Computed values

beta-nickel monoaluminide / PBEsol / density: 6.07 g/cm³ / energy above competing phases: -55 meV/atom / states at Fermi level: 0.40 per eV per atom [observed: density = 5.86 g/cm³]
In6WO12 (space group R-3) / r²SCANh / energy of formation: -1.94 eV per atom
Mg1 O1 Sc2 (space group R3̄m) / r²SCAN / energy of formation: -1.58 eV per atom
Ag1 In1 Zr6 (space group Pm3̄) / r²SCAN / net moment: 0.00 μB per atom
Hf2GeN (space group P63/mmc) / Eliashberg theory (on r²SCAN's linear response, with PBEsol's spin-orbit correction) / Sommerfeld coefficient γ in r2SCAN, with any correction for spin-orbit coupling: 4.96 mJ/(mol K²) / superconducting temperature by anisotropic Eliashberg theory in r2SCAN, with any correction for spin-orbit coupling: 2.5 K / electron-phonon coupling λ: 0.58 / superconducting temperature by isotropic Eliashberg theory: 2.2 K / spread of the superconducting gap over the Fermi surface in r2SCAN, with any correction for spin-orbit coupling: 64 % / London penetration depth without defects in r2SCAN, with any correction for spin-orbit coupling: 41 nm
V2O5 (space group C2/m) / r²SCAN+D4 / volume: 12.5 Å³ per atom [observed: volume = 12.42 Å³/atom (diffraction)]
C3 Hf1 Ta2 (space group Immm), (010)-oriented surface / r²SCAN / surface energy: 1.79 J/m²
Cd2 Mg1 Te3 (space group Imm2), temperature: 600, bands: hse06, carriers: electrons, doping: 19 / derived from AMSET without the carriers' screening of phonons (r²SCAN's bands fitted to HSE06's, with spin-orbit coupling), and from the phonons' Boltzmann equation (r²SCAN+rVV10) / peak figure of merit with electrons at 600 K for the lattice scaled from 300 K: 0.125
TmMoO4F (space group P21/c) / r²SCAN+rVV10 / bulk modulus: 102 GPa
Mn2 O5 V1 (space group Pnma) / r²SCAN, quasi-harmonic to first order / mean linear thermal expansion at 300 K by r2SCAN: 5.1 10⁻⁶/K / mean linear thermal expansion from 300 to 1000 K by r2SCAN: 6.3 10⁻⁶/K / mean Grüneisen parameter at 300 K by r2SCAN: 0.69 / thermal pressure coefficient at 300 K by r2SCAN: 1.80 MPa/K
Cu1 In3 Sb2 Te2 (space group P4̄m2) / r²SCAN+rVV10 / volume: 32.3 Å³ per atom
Ba1 La2 O5 Zn1 (space group I4/mcm) / an independent-particle absorption spectrum (r²SCAN, shifted to HSE06's gap) / computed height of the onset of absorption above the band gap: 0.70 eV / birefringence at 589 nm: 0.019 / refractive index at 589 nm: 2.07
Lu2(CN2)3 (space group R32) / r²SCAN+rVV10 / density: 4.74 g/cm³ / energy above competing phases: 54 meV/atom / cohesive energy: 6.44 eV/atom
Hf4 N5 Na1 (space group Immm) / the Boltzmann equation for a metal (on r²SCAN's electron-phonon coupling, with PBEsol's spin-orbit correction) / mean free path of electrons at 300 K in r2SCAN, with any correction for spin-orbit coupling: 5.0 nm / phonon-limited resistivity at 300 K: 40.71 μΩ cm / resistivity at 300 K of a square wire 8 nm wide in r2SCAN, with any correction for spin-orbit coupling: 36.9 μΩ cm / Drude lifetime of the electrons at 300 K in r2SCAN, with any correction for spin-orbit coupling: 5.9 fs / ratio of the highest to the lowest resistivity by direction in r2SCAN, with any correction for spin-orbit coupling: 6.43 / phonon-limited resistivity at 300 K along the best direction in r2SCAN, with any correction for spin-orbit coupling: 28.35 μΩ cm
Au1 In3 Pd4 (space group P4/mmm) / r²SCAN+rVV10 / density: 11.95 g/cm³ / energy above competing phases: 13 meV/atom / cohesive energy: 4.22 eV/atom / states at Fermi level: 0.34 per eV per atom
Au2 Bi2 Ca3 (space group Cmmm), (061)-oriented surface / PBEsol / surface energy: 0.66 J/m²
Ca1 Ga2 O7 Sb2 (space group R32), (101̄1)-oriented surface / r²SCAN / surface energy: 0.77 J/m²
Cl3 La3 Zn1 (space group I4₁32) / r²SCAN+rVV10 / energy of formation: -1.70 eV per atom
ZrSiS (space group P4/nmm) / r²SCAN / width of the hyperbolic range of photon energy: 0.34 eV / chroma C*: 3 / lightness L*: 72.6 / redness a*: -1 / yellowness b*: 2 / least plasma energy over polarisations: 1.07 eV
Cu1 O1 Sb1 Se2 Sr1 (space group P2₁/m), (101̄)-oriented surface / r²SCAN+rVV10 / ionization potential: 4.44 eV
K1 Sb1 Sn1 (space group P6₃mc) / derived from AMSET without the carriers' screening of phonons (r²SCAN's bands fitted to HSE06's, with spin-orbit coupling), and from the phonons' Boltzmann equation (r²SCAN) / peak figure of merit with holes at 600 K for the lattice scaled from 300 K: 0.495
Ruddlesden–Popper Ba₃Sn₂O₇ / phonons at Γ and the response to a field (r²SCAN) / static permittivity, as AMSET was given it: 17.2 / polar phonon's effective energy: 54 meV
Lu2O2(O2) (space group C2/m) / r²SCAN / volume: 12.1 Å³ per atom
Cu1 In1 Mg1 Te3 (space group Cm) / r²SCAN+rVV10 / lattice thermal conductivity along a at 300 K by the Boltzmann equation in r2SCAN: 5.74 W/(m K) / lattice thermal conductivity along b at 300 K by the Boltzmann equation in r2SCAN: 7.20 W/(m K) / lattice thermal conductivity along c at 300 K by the Boltzmann equation in r2SCAN: 5.52 W/(m K) / free path beyond which half of the heat is carried at 300 K by the Boltzmann equation in r2SCAN: 113.0 nm / mean lattice thermal conductivity with one isotope of each element at 300 K by the Boltzmann equation in r2SCAN: 6.29 W/(m K) / share of the heat-carrying phonons' scattering that is by four-phonon collisions in r2SCAN with dispersion forces at 300 K: 18.9 %
calcite-type indium borate (space group R3̄c) / r²SCAN / density: 5.50 g/cm³ / energy above competing phases: -90 meV/atom / cohesive energy: 5.68 eV/atom
Ba10 Ge7 O3 (space group P6̄m2), (101̄1)-oriented surface / r²SCAN / surface energy: 0.61 J/m²
As1 Na2 Te2 (space group P2₁2₁2₁), (010)-oriented surface / r²SCAN+rVV10 / surface energy: 0.31 J/m²
ordered Mg₀.₈Zn₀.₂Se (space group R3m) / evGW0 / computed band gap: 3.83 eV
Mo1 O6 Sc1 Sr2 (space group P2₁/c) / r²SCAN / net moment: 0.10 μB per atom
KAgSe (space group P4/nmm) / r²SCAN / shear modulus: 14 GPa / Young's modulus: 37 GPa
Co1 Cu1 Ge2 Mn1 (space group P3m1) / r²SCAN / volume: 14.1 Å³ per atom
ordered CuGaTe₁.₅S₀.₅ (space group C2) / derived from AMSET without the carriers' screening of phonons (r²SCAN's bands fitted to HSE06's, with spin-orbit coupling), and from the phonons' Boltzmann equation (r²SCAN) / peak figure of merit with holes at 600 K for the lattice scaled from 300 K: 0.34